crystal	space group	case	theory	remark	result	measured
L12 titanium trialuminide	-	+1% (001) biaxial strain	mBEEF	-	volume 15.6 Å³/atom	-
Ca₄Ir₂PdPtZn₂	Cm	-	DFT-r2SCAN	-	density 7.903 g/cm³; mean distance to the nearest neighbour 2.729 Å; lattice constant a 7.041 Å; lattice constant b 8.693 Å; lattice constant c 7.046 Å; β of the conventional cell 107.8 °	-
InCuSnS₃	P2₁/m	-	DFT-r2SCAN	-	formation energy -0.49 eV/atom	-
KLaTi₂O₆	C2/m	+2% strain applied along the [010] axis	MACE-MPA-0 (machine-learned potential)	-	energy relative to the unstrained cell 2.883 meV/atom; uniaxial stress, positive in tension 2.703 GPa	-
dialuminum triselenide (Al₂Se₃)	Cc	+1% (001) biaxial strain	r2SCAN+rVV10	-	energy relative to the unstrained cell 1.143 meV/atom; mean in-plane stress, positive in tension 0.718 GPa	-
hexagonal gallium monophosphide	-	under 0.5 GPa	RS-DDH	-	theoretical smallest direct gap 2.105 eV	GaP (P63mc): band gap = 2.19 eV (nanostructure, film, 10 K, photoluminescence excitation)
SnGeSi4	Imm2	-	M05-2X	-	theoretical smallest direct gap 2.664 eV	-
HgGaAlTeS2Se	P1	-	optB86b-vdW	doubtful: it includes the strain energy of another functional's geometry	energy of mixing from HgGaAlS3Se and HgGaAlTe3Se in the P1 structure 11.03 meV/atom	-
MgRh2NiC	P4/mmm	-	DFT-r2SCAN	without LO-TO splitting	highest zone-center phonon 531 cm-1	-
CsKBi₂O₅	P1	-	DFT (LDA)	doubtful	hole mass (harmonic mean over directions) 1.299 m_e	-
antiperovskite Sc₃InN	Pm3̄m	-	DFT-r2SCAN	without LO-TO splitting	highest zone-center phonon 476 cm-1	-
Ga₆Si₅	R3̄c	-	DFT-HSE06	-	electron effective mass 0.18 m_e	-
ZrNi2P2	I4/mmm	+0.5% biaxial strain in the (100) plane	DFT-PBEsol	-	volume 12.8 Å³/atom	-
Pd₂CuSn	I4/mmm	-	DFT-r2SCAN	-	theoretical band gap 0.00 eV	-
B₂PAs	Pmc2₁	(001) in-plane biaxial strain of +2.4%, no out-of-plane cell relaxation	PET-OMat-S (machine-learned potential)	without LO-TO splitting	highest zone-center phonon 723 cm-1	-
Ta₆C₅	C2/m	(001) in-plane biaxial strain of +2%, no out-of-plane cell relaxation	DFT-PBEsol	without LO-TO splitting	highest zone-center phonon 722 cm-1	-